compound & symmetry & system & lab value & theory & remark & result \\
\hline
TaZr₂C₃ (101̄0) surface & P3̄m1, #164 & t_film = 11.2 Å & - & r²SCAN & - & workfunction 3.57 eV \\
zinc orthostannate (010) surface & Pbam, #55 & t_film = 14.6 Å & - & r²SCAN & - & theoretical E_g (direct) 1.943 eV \\
CdCrSTe & P3m1, #156 & - & - & PBEsol & - & a 3.809 angstrom; c-axis lattice parameter 6.663 angstrom; density 6.428 g/cm^3; mean NN distance 2.631 angstrom; smallest interatomic separation 2.481 angstrom \\
NbTaK₂O₆ & Pm, #6 & neutral O vacancy (site 3 of 5), 30-atom supercell, elemental reference states & - & SevenNet-l3i5 (machine-learned potential) & - & defect formation energy 4.88 eV \\
MgAg2La & Fm-3m & (110) surface, 5.0 Å film & - & r2SCAN+D4 & doubtful: it includes the strain energy of another functional's geometry & surface energy per unit area 0.88 J/m² \\
SnGe₂N₄ & P2₁/m, #11 & neutral Sn vacancy, 28-atom supercell, elemental reference states & - & LDA & doubtful: it includes the strain energy of another functional's geometry & defect formation energy 8.83 eV \\
Yb4S3O & Pm-3m & - & - & PBE & doubtful: the cell and its end members may not have kept one structure & ΔH_mix relative to YbO (Fm3̄m) and YbS (Fm3̄m) 143.4 meV atom⁻¹ \\
Sr₂Sb₂BiP & Imma, #74 & - & - & r²SCAN & - & heat of formation -0.66 eV/atom \\
ordered CdSe₀.₅Te₀.₅ & P3m1, #156 & - & - & HSE06@PBE & - & theoretical E_g (direct) 0.935 eV \\
InBi₂SbS₂Te₄ & Pm, #6 & - & - & r2SCAN+rVV10 & - & volume 30.7 Å³ per atom \\
tetragonal hafnium oxide & - & - & HfO2 (phase not stated): electronic permittivity 4 (refractive index squared), refractive index 1.95 (infrared) & PBEsol & - & one-third of the trace of the high-frequency dielectric tensor 5.134; long-wavelength index of refraction (isotropic average) 2.266; birefringence (n_e − n_o) -0.105 \\
Al₂Ga₃InN₆ & P4̄m2, #115 & - & - & revPBE & - & theoretical largest energy gap near the Fermi level 1.554 eV; theoretical energy of the lowest unoccupied state relative to the highest occupied state 1.554 eV \\
stishovite (SiO2) & P42/mnm & (100) surface, 10.6 Å film & bulk SiO2 (P42/mnm): optical gap 8.75 eV (single crystal, 290 K, optical absorption threshold) & PBEsol & - & theoretical VBM–CBM gap 4.48 eV \\
La₂TeI₂ & R3̄m, #166 & 2D sheet, 1L & - & PET-OMat-S (machine-learned potential) & doubtful: it includes the strain energy of another functional's geometry & heat of formation -1.60 eV/atom \\
GaIn₃Se₃S & Pm, #6 & 2D sheet, 1L & - & PBE+D3(BJ) & doubtful & IP 5.90 eV \\
In3PAsSb & Cm & (010) surface, 4.4 Å film & - & PW91 & doubtful: it includes the strain energy of another functional's geometry & surface energy per unit area 0.35 J/m² \\
NbTiB₂ (010) surface & Amm2, #38 & t_film = 8.2 Å & - & PBE & - & surface energy per unit area 3.51 J/m² \\
TaNbN & P3m1 & (11-20) surface, 6.2 Å film & - & PW91 & doubtful: it includes the strain energy of another functional's geometry & surface energy per unit area 2.78 J/m² \\
D022 Pd₃Nb (100) surface & - & t_film = 5.9 Å & - & SevenNet-0 (machine-learned potential) & - & surface energy per unit area 1.55 J/m² \\
Ga₆Te₃Se₂S & - & 2D sheet & - & PBEsol & doubtful: it includes the strain energy of another functional's geometry & heat of formation -0.39 eV/atom \\
ordered Ta₀.₈Nb₀.₂C & R3̄m, #166 & - & - & PBEsol & - & a 3.143 angstrom; c-axis lattice parameter 38.49 angstrom \\
3R-MoS2 & R3m & sheet, 2 layers & - & CHGNet 0.3.0+D3(BJ) (machine-learned potential) & - & energy of cleavage 0.47 J/m² \\
ε-gallium selenide & - & - & formation enthalpy -159 kJ/mol, or -0.824 eV/atom (298 K) & MACE-MPA-0 (machine-learned potential) & doubtful: it includes the strain energy of another functional's geometry & heat of formation -0.60 eV/atom \\
gallium phosphide (0001) surface & R3̄m, #166 & t_film = 12.9 Å & GaP (F-43m): surface energy 1.5 J/m² (single crystal, (110) face, indentation bend fracture) & rSCAN & doubtful: it includes the strain energy of another functional's geometry & surface energy per unit area 1.61 J/m² \\